Q: What does optB88-vdW give for TiMoSe2S2 (space group #156) (superlattice with 4/4 periodicity)?
A: The calculated band gap is 0.0 eV.

Q: What does GFN1-xTB (tight binding) give for GeC3 (space group #115)?
A: The calculated band gap is 3.2 eV.

Q: What does PBE give for BaSrCa2N2Cl2 (space group #160) (superlattice with 1/1 periodicity)?
A: The shear modulus (Hill average) is 27.66 GPa, the Young's modulus (Hill average) is 69.95 GPa, the elastic constant C11 is 91.75 GPa, the elastic constant C12 is 33.33 GPa, the elastic constant C13 is 25.47 GPa and the elastic constant C33 is 93.75 GPa.

Q: What does TPSS give for SrCo2As2 (space group #139)?
A: The net magnetic moment is 0.2 μB/atom.

Q: What does PET-MAD-S 1.6 (machine-learned potential) give for orthorhombic PtSi (space group #62)?
A: The volume is 15 Å³/atom.
As measured, PtSi (Pnma) has a volume of 14.79 Å³/atom (diffraction).

Q: What does MACE-MPA-0 (machine-learned potential) give for HfFeNi (space group #115) (superlattice with 2/2 periodicity)?
A: The bulk modulus is 170 GPa.

Q: What does r2SCAN give for CrFeTe2 (space group #51) (superlattice with 1/1 periodicity) (remark: not the ground state)?
A: The density of states within about 0.4 eV of the Fermi level is 0.714 states/eV per atom, the spin polarisation near the Fermi level is -30.35 % and the largest spin moment on one atom is 3.558 μB.

Task: estimate the LDA result for an atomically thin sheet of PbSe (2L, θ = 0°, Pb-over-hollow registry) (remark: doubtful).
Answer: electron affinity 5.8 eV